DFT results

In3Al2P5 in Imm2, orthorhombic by GFN1-xTB (tight binding) -> lowest ω_opt(Γ) (< 0 if imaginary) 50.07 cm^-1
GeTiO3 in Pm-3m by HSE06 -> calculated lowest direct bandgap 3.167 eV
rocksalt indium(III) nitride by PBEsol -> atomic volume 13 Å3/atom [observed: InN (P63mc): volume = 15.39 Å³/atom (diffraction)]
LaLi2In in Fm-3m, cubic, at 0.5 GPa by AM05 -> density of electronic states g(E) within roughly 0.2 eV on either side of the Fermi level 0.275 states/eV per atom, avg. Fermi velocity vF 3.706 10⁵ m/s
Co2GeSi in Pmn2_1, orthorhombic by PBE -> atomic volume 12 Å3/atom
Sn4S2SeTe in Pm, monoclinic, (001) plane strained biaxially by -1.5% by rev-vdW-DF2 -> atomic volume 27 Å3/atom
ScInAl4N6 in Cm, monoclinic by PET-MAD-S 1.6 (machine-learned potential) -> lowest ω_opt(Γ) (< 0 if imaginary) 165.7 cm^-1
BaPbHf2O6 in Cm, monoclinic by PBEsol (remark: doubtful: it relaxed to a cell whose proportions differ from the given one's by over 8%) -> directionally averaged hole effective mass (harmonic mean) 1.593 m₀
β-GaS in P63/mmc, on the lattice of GaSe by LDA -> calculated band gap 0.7 eV [observed: unstrained GaS (P63/mmc): band gap = 2.5 eV]
Co3Pd in C2/m by MEAM (force field) -> arithmetic mean of the Voigt and Reuss shear moduli 130.9 GPa, E_Hill 337.7 GPa, Poisson's ratio (Voigt–Reuss–Hill average) 0.290, longitudinal sound velocity vl (polycrystalline) 6.782 km s⁻¹, S-wave velocity of the polycrystalline material 3.689 km s⁻¹, Debye temperature from elastic constants 531.9 K
Cd3Cr4O6F6 in I-43m, cubic by PBE+U -> magnetization M 0.6 μ_B/atom
LiBiHf2O6 in P4/mmm, tetragonal by LDA (remark: doubtful: it includes the strain energy of another functional's geometry) -> E_f -2.9 eV per atom
Ir2NiCuAl4 in Cmmm, orthorhombic by LDA (VWN) -> density of electronic states g(E) within roughly 0.2 eV on either side of the Fermi level 0.309 states/eV per atom
InAlO3 in R32, rhombohedral, -1.5% uniaxial deformation along [1-100] by HSE06@PBE -> calculated band gap 4.2 eV
GeSb2S4 in R3m by r2SCAN+rVV10 -> atomic volume 23 Å3/atom
Sc2SSe2 in P-6m2, hexagonal by rSCAN -> calculated band gap 0.4 eV
HfCrN2 in P3m1 by PET-OMat-S (machine-learned potential) -> E_f -0.9 eV per atom
HfZrTi2Si8 in Cm by PET-OMAD-S (machine-learned potential) -> bulk modulus B0 131 GPa
TaMoN2 in Imm2, orthorhombic by AM05 (remark: doubtful: it includes the strain energy of another functional's geometry) -> E_f -0.9 eV per atom
RbMnO2 in P1 by PBE+U -> atomic volume 18 Å3/atom
calcium orthoplumbate in Pbam, orthorhombic by PBE -> calculated lowest direct bandgap 1.652 eV
Cu7AuIn4 in P2/m, monoclinic by r2SCAN -> atomic volume 15 Å3/atom
Cd2Si2As3Br3 in Cm, monoclinic by rev-vdW-DF2 -> density of electronic states g(E) within roughly 0.2 eV on either side of the Fermi level 0.171 states/eV per atom
Hf3CrC2N2 in P4mm by PBE -> density 11.42 g/cm3, nearest-neighbor distance averaged over all atoms 2.168 Å, lattice constant a 3.218 Å, lattice constant c 8.975 Å, ⟨dNN⟩ (Cr site, 6-fold coordination) 2.234 Å
InGa2P3 in P3m1, trigonal by PET-OMAD-S (machine-learned potential) -> bulk modulus B0 72 GPa
Cs2CdPbBr6 in P4/mmm, tetragonal, +3% biaxial strain in (100), no Poisson relaxation by r2SCAN -> nearest-neighbor distance averaged over all atoms 3.074 Å, shortest center-to-vertex distance in the Cd coordination polyhedron 2.727 Å, longest Cd bond length in the first coordination shell 2.987 Å
SiGa in F-43m, cubic by PBE (remark: doubtful: it includes the strain energy of another functional's geometry) -> total-energy difference E − E_I-4m2 42.52 meV/atom
In2CuSn3 in P63/mmc by MACE-MPA-0 (machine-learned potential) -> E_f 0.0 eV per atom
TaSSe in P-6m2, hexagonal, in the ReSSe lattice by PBE+D3(BJ) -> density of electronic states g(E) within roughly 0.2 eV on either side of the Fermi level 0.962 states/eV per atom
InGa5P3As3 in Pm, -4.5% uniaxial strain along [100], other dimensions held by HSE06@PBE -> calculated lowest direct bandgap 1.659 eV
rutile (titania), under uniaxial strain of +1.5% in the [001] direction, other dimensions fixed by HSE06 (remark: doubtful: it includes the strain energy of another functional's geometry) -> total energy per atom referenced to zero strain 3.519 meV/atom
Pt2V2O7 in Fd-3m, cubic by PBE+U -> E_f -1.7 eV per atom